DFT results

Formula  Space group  System  Method  Remark  Result  measured
Co  Fm-3m  -  r2SCAN meta-GGA  -  C12 176.6 GPa; C44 171.6 GPa; largest local magnetic moment (spin contribution) 1.892 μB; Poisson's ratio (Voigt–Reuss–Hill average) 0.280; polycrystalline P-wave velocity 6.339 km/s; isotropic aggregate V_S 3.504 km/s  C12 160 GPa (298 K), C44 92 GPa (298 K), Poisson's ratio 0.337 (β (fcc), 298 K); Co (P63/mmc): longitudinal speed of sound 5.732 km/s; Co (cubic close-packed (fcc), nanocrystalline, Fm-3m): ordered moment 1.8 μB (film, 21.6 nm, for Co, 300 K, SQUID magnetometry); Co (hcp, P63/mmc): transverse speed of sound 3037 m/s (polycrystal)
WSeTe  P63mc  -1% uniaxial strain along [11-20]  DFT-LDA  -  computed direct band gap 1.394 eV  -
TaWSe₃Te  No. 156  -  r2SCAN+rVV10  -  density of states within about 0.2 eV of the Fermi energy 0.471 states/eV per atom  -
NbPCl  No. 187  -  PBE+D3(BJ)  -  theoretical density 4.782 g/cm³; ⟨d_NN⟩ 2.498 Å; a 3.256 Å; c-axis lattice parameter 24.11 Å; average of the 3 shortest interatomic distances from the Cl site 2.543 Å  -
Fe₄Co₃Ni  No. 65  -  WC  -  magnetization M 2.07 μB/atom  -
alpha-lithium aluminium oxide  No. 166  +1.6% uniaxial strain along [1-100]  DFT (PBE)  -  energy difference ΔE with respect to the unstrained lattice 2.222 meV atom⁻¹; uniaxial stress σ (positive in tension) 5.318 GPa  -
CoNiAl  No. 107  -  SevenNet-l3i5 (machine-learned potential)  doubtful: it relaxed to a cell whose proportions differ from the given one's by over 8%  mean atomic volume 11.6 Å³/atom  -
GaInAs2  C2/m  -  DFT (PBE)  -  mean atomic volume 21.7 Å³/atom  -
sodium yttrium tetrafluoride (NaYF₄)  No. 166  -  PET-MAD-S 1.6 (machine-learned potential)  without LO-TO splitting  highest optical phonon frequency at Γ 457 cm-1  -
Pt2Mo-type VNi2  Immm  -1% uniaxial strain along [100]  PET-OMAD-S (machine-learned potential)  without LO-TO splitting  highest optical phonon frequency at Γ 283 cm-1  -
Ca2AgSn  Amm2  -  PET-OMAD-S (machine-learned potential)  -  lowest Γ-point phonon frequency excluding acoustic modes (imaginary reported as negative) 77.37 cm-1  -
VMo₂N₃  No. 164  -  DFT (PBE)  -  ΔE_f -0.84 eV atom⁻¹  -
ordered In₀.₇₅Ga₀.₂₅P  No. 160  -2.4% biaxial strain in the (0001) plane, other dimensions held  LAK  -  harmonic mean of the directional hole effective masses 0.267 m0  -
perovskite cadmium metastannate  -  -  DFT (PBE)  doubtful: it includes the strain energy of another functional's geometry  ΔE (vs. R-3 phase) 30.45 meV atom⁻¹  -
calcium magnesium silicide (CaMgSi)  No. 62  -  HSE06 hybrid DFT  -  computed direct band gap 0.276 eV  band gap 0.26 eV (photoemission)
AlBN₂  No. 156  -3% biaxial strain in the (0001) plane  DFT (PBEsol)  -  lowest Γ-point phonon frequency excluding acoustic modes (imaginary reported as negative) 297.2 cm-1; average high-frequency dielectric constant 4.976  -
CuNbO₃  No. 161  -  r2SCAN meta-GGA  -  electron band mass 0.73 m0  -
ordered Hf₀.₅Zr₀.₅ReSi  No. 189  -  optB86b-vdW  -  ΔE_f -0.78 eV atom⁻¹  -
TiRuIrAl  No. 99  +1% uniaxial strain along [110]  DFT (PBEsol)  -  energy difference ΔE with respect to the unstrained lattice 1.235 meV atom⁻¹; uniaxial stress σ (positive in tension) 3.137 GPa  -
NaCdO₂  No. 166  -  DFT (PBEsol)  -  density of states within about 0.2 eV of the Fermi energy 1.389 states/eV per atom; mean magnitude of the group velocity on the Fermi surface 1.165 10⁵ m/s  -
ordered Hf₀.₅Zr₀.₅N  No. 123  -  PW91  -  ΔE_f -1.79 eV atom⁻¹  -
ordered InGa₀.₅Al₀.₅O₃  No. 8  -  MACE-MPA-0 (machine-learned potential)  -  incompressibility 145 GPa  -
B1 calcium monoselenide  -  -  DFT (PBEsol)  -  electron band mass 0.39 m0  -
pyrophanite (TiMnO₃)  No. 148  -  DFT (PBEsol)  not the ground state  mean atomic volume 10.5 Å³/atom  volume 10.89 Å³/atom (diffraction)
Co2AgCu  Cm  -  DFT (PBEsol)  -  a 8.414 Å; lattice constant b 2.585 Å; c-axis lattice parameter 4.620 Å; theoretical density 9.707 g/cm³; ⟨d_NN⟩ 2.469 Å; interaxial angle β in the conventional cell 99.92 degrees  -
EuNi₄C  No. 191  -  PBE+U  -  magnetization M 1.13 μB/atom  -
LaIr₃GeSi  No. 194  -  r2SCAN meta-GGA  -  density of states within about 0.4 eV of the Fermi energy 0.274 states/eV per atom  -
TiW₂NbSi₄  No. 25  -  r2SCAN meta-GGA  -  mean atomic volume 15.2 Å³/atom  -
BaSr₂Sn₃O₉  No. 164  -  DFT (PBEsol)  doubtful  harmonic mean of the directional hole effective masses 0.994 m0  -
2H-copper aluminum dioxide  No. 194  at 8 GPa  DFT (PBEsol)  -  low-frequency dielectric constant 9.5  CuAlO2 (R-3m) at ambient pressure: static permittivity 9.3 (single crystal, in the basal plane, infrared reflectance and fringe fit)
Mg₂Mo₂FeO₈  No. 64  -  PBE+U  -  ΔE_f -2.21 eV atom⁻¹  -
RbK2FeO3  C2/m  -  PBE+U  -  mean atomic volume 19.6 Å³/atom  -